spurrite Ca5Si2O8(CO3): calculated and measured properties

Density: calculated: r2SCAN 3.05 g/cm³ | experiment: 3 g/cm³ (paraspurrite, single crystal, measured specific gravity); 3.005 g/cm³ (spurrite, natural); 3024 kg/m³, or 3.024 g/cm³ (spurrite, X-ray)
Volume: calculated: r2SCAN 12.76 Å³/atom | experiment: 12.85 Å³/atom (diffraction); 12.85 Å³/atom (diffraction)
Formation energy: calculated: r2SCAN -3.096 eV/atom | experiment: -1410.1 kcal/mol, or -3.2183 eV/atom (formation enthalpy, spurrite)